Simulation summary

DFT-LDA gives Sr2MgWO6 (I4/m) (+0.5% uniaxial strain along [001]) an energy relative to the unstrained structure of 0.170 meV atom⁻¹ and a σ (uniaxial, tension positive) of 1.070 GPa.

SevenNet-0 (machine-learned potential) gives Cr2SO9 (Cmmm) a softest optical mode frequency at q = 0 (negative if unstable) of -616.0 1/cm.

When unstrained PbTiO3 (I4/m) is measured, the volume is 14.65 Å³/atom (293 K, diffraction). PET-MAD-S 1.6 (machine-learned potential) gives pre-perovskite PbTiO3 (I4/m) (+2.25% biaxial strain in the (001) plane) a V/N of 15.2 Å3/atom.

When SnO2 (rutile, P42/mnm) is measured, the band gap is 3.7 eV (0 K). DFT (PBE) gives SnO2 (I4/m) a theoretical min. direct gap of 1.858 eV.

DFT (PBEsol) gives ordered Sn0.1Ge0.9 (Imm2) a formation enthalpy of 0.02 eV/atom.

r2SCAN meta-GGA predicts that Ga6AlP3As4 (R3m) (under uniaxial strain of -1.5% in the [11-20] direction) has a hole effective mass (harmonic mean over directions) of 0.209 mₑ.

DFT (PBEsol) gives InAlPSb (R3m) a formation enthalpy of -0.19 eV/atom.

GFN1-xTB (tight binding) predicts that In5GaN6 (P31m) has a C44 of 25.67 GPa, an isotropic Poisson ratio (VRH) of 0.325, an empirically estimated Vickers hardness of 4.805 GPa, a polycrystalline longitudinal elastic wave velocity vl of 4.484 km/s, a transverse acoustic velocity vT in polycrystalline form of 2.284 km/s and an elastic Debye temperature θD of 299.2 K.

PBE+D3(BJ) predicts that SrSnS3 (Pnma) (+1.5% uniaxial strain along [100]) has a V/N of 22.8 Å3/atom.

DFT (PBE) predicts that B2 NiMn (Pm-3m) has a net spin moment of 2.26 μB per atom.

optB86b-vdW gives Nb2S2SeTe (P3m1) (P3m1 ordered phase, 8% dissimilar pairs) a D(E) averaged from about 0.4 eV below to about 0.4 eV above EF of 0.703 states/eV per atom.

DFT-LDA predicts that Sn5C4Ge (R3m) (+0.75% biaxial strain in the (0001) plane) has a theoretical E_gap of 0.00 eV.

DFT (PBEsol) predicts that Ba2Zr2Se3Te3 (P-6m2) has a V/N of 31.3 Å3/atom.

DFT (PBE) predicts that CrMnTe2 (P-3m1) has a D(E) averaged from about 0.2 eV below to about 0.2 eV above EF of 0.600 states/eV per atom, an average Fermi velocity of 3.194 10⁵ m/s, a spin polarisation of the electronic states near the Fermi level of -1.92 % and a highest spin moment of any atom of 3.615 μB.

SevenNet-0 (machine-learned potential) gives CoIr (P63/mmc) (remark: not the ground state) a V/N of 12.7 Å3/atom.

DFT (PBEsol) gives Mn3Cd3O8 (C2/m) (-0.75% uniaxial strain along [010]) a V/N of 11.9 Å3/atom.